Simulation summary

LDA predicts that HRhS2 (No. 31) has a volume per atom of 14.8 Å³ per atom.
MVS predicts that Cu3ZnTe4 (P-43m) has a density of states within about 0.2 eV of the Fermi energy of 0.563 states/eV per atom.
MACE-MPA-0 (machine-learned potential) gives Ta2Ir5RuGe4 (No. 139) a ΔHf of -0.31 eV per atom.
PET-OMat-S (machine-learned potential) gives Ti2Cu6B (No. 225) a ΔHf of 0.11 eV per atom.
PET-MAD-S 1.6 (machine-learned potential) gives BaYPb (No. 139) a lowest optical phonon frequency at Γ (imaginary shown as negative) of 49.71 cm⁻¹.
PET-MAD-S 1.6 (machine-learned potential) predicts that TaV2C2 (No. 71) has a volume per atom of 11.3 Å³ per atom.
EAM (force field) predicts that CuAu-type NiPt has a volume per atom of 12.6 Å³ per atom.
mBJ predicts that LuScCu2O2Se2 (No. 99) (uniaxial ε_[110] = -4.5%, ε⊥ = 0) has a threshold energy for strong absorption (10 per micrometer) of 2.672 eV, a R(589 nm) of 24.94 %, an index of refraction n for 589 nm light of 2.995, an optical extinction coefficient at a wavelength of 589 nm of 0.000, an index of refraction n for 193 nm light of 2.675 and an optical extinction coefficient at a wavelength of 193 nm of 1.742.
PBEsol gives CoCd2 (No. 70) a volume per atom of 17.1 Å³ per atom.
BEEF-vdW predicts that Cr2Ni2AgAu3 (Fmmm) has a net spin moment of 1.05 μB per atom.
PET-OMat-S (machine-learned potential) gives Fe10CoNi (No. 2) a volume per atom of 11.5 Å³ per atom.
r2SCAN gives MnCo7 (No. 139) a net spin moment of 2.03 μB per atom.
vdW-DF-C09 predicts that HgB4O7 (No. 63) has a directional harmonic mean hole mass ⟨1/mh*⟩⁻¹ of 1.701 m₀.
r2SCAN gives ScNiBi2 (No. 129) a volume per atom of 22.3 Å³ per atom.
PBEsol gives Nb4Mn4Ni4GaSi3 (No. 215) a density of states within about 0.4 eV of the Fermi energy of 0.911 states/eV per atom, a spin polarization around the Fermi energy of 5.70 % and a highest spin moment of any atom of 0.472 Bohr magnetons.
HSE06+D3 predicts that tetradymite-type Bi2Se2Te (+4.5% equibiaxial strain in (11-20), other strain components zero) has an electron effective mass of 0.16 m₀.
HSE06+D3 predicts that CO2 (No. 60) (at p = 0.5 GPa) has a volume per atom of 14.6 Å³ per atom. Experimentally, CO2 (Pa-3) at ambient pressure has a volume of 14.82 Å³/atom (150 K, diffraction).
rVV10 gives C6H8FNSe2 (No. 76) a second-order elastic constant C13 of 11.95 GPa, a second-order elastic constant C33 of 18.05 GPa, a second-order elastic constant C44 of 11.29 GPa and a Poisson's ratio νH in the Hill approximation of 0.316.
PBE0 predicts that ordered Mo0.25W0.75Te2 (No. 44) (biaxially strained by -2% in the (010) plane) has a theoretical minimum direct energy gap of 2.024 eV.
MACE-MPA-0 (machine-learned potential) predicts that RuCo2Ni2Si10 (No. 160) has a volume per atom of 13.5 Å³ per atom.
PBEsol predicts that V5OsSi2 (No. 115) has a theoretical band gap of 0.00 eV.
HSE06 predicts that BaCaRuInO6 (No. 216) (remark: not the ground state) has a highest spin moment of any atom of 1.829 Bohr magnetons.
HSE06 predicts that Cs3RbNa2BiAs (P3m1) has a theoretical minimum direct energy gap of 0.549 eV.
PBEsol predicts that KAgO2 (No. 63) has a theoretical band gap of 1.08 eV.